Computed values

- GeSn6C (#156): revTPSS average DOS within approximately ±0.2 eV of the Fermi level 0.344 states/eV per atom
- FeSi (Pm-3m), at 6 GPa: r²SCAN average DOS within approximately ±0.2 eV of the Fermi level 0.322 states/eV per atom, Fermi-surface average of vF 1.686 10⁵ m/s, Voigt–Reuss–Hill shear modulus 146.5 GPa, Young's modulus (Voigt–Reuss–Hill average) 377.7 GPa, elastic modulus C11 536.0 GPa, elastic modulus C12 179.4 GPa; vs experimental value: FeSi (P213) at ambient pressure: shear modulus = 116.5 GPa (ultrasonic interferometry with synchrotron X-rays), Young's modulus = 310 GPa
- InAgY4 (#123): DFT-LDA average DOS within approximately ±0.2 eV of the Fermi level 1.254 states/eV per atom
- Al2Ru5Ta2Ti (#123): r²SCAN+SOC average DOS within approximately ±0.2 eV of the Fermi level 0.269 states/eV per atom
- D022 Al3Nb (#139): GGA-PBEsol average DOS within approximately ±0.2 eV of the Fermi level 0.164 states/eV per atom, Fermi-surface average of vF 2.928 10⁵ m/s, directionally averaged bare plasma frequency 1.652 eV, Drude plasma frequency for light polarized along c 1.729 eV, orientationally averaged ρλ figure of merit 74.24 10⁻¹⁶ Ω m², basal-plane ρλ 78.34 10⁻¹⁶ Ω m²
- V5Si (#65), at 3 GPa: r²SCAN average DOS within approximately ±0.2 eV of the Fermi level 0.833 states/eV per atom
- CdTaI4 (#12): rVV10 average DOS within approximately ±0.2 eV of the Fermi level 0.592 states/eV per atom, Voigt–Reuss–Hill shear modulus 9.09 GPa, Young's modulus (Voigt–Reuss–Hill average) 22.75 GPa, Poisson's ratio (Voigt–Reuss–Hill average) 0.251
- PtNiV6 (#200): r²SCAN average DOS within approximately ±0.2 eV of the Fermi level 1.298 states/eV per atom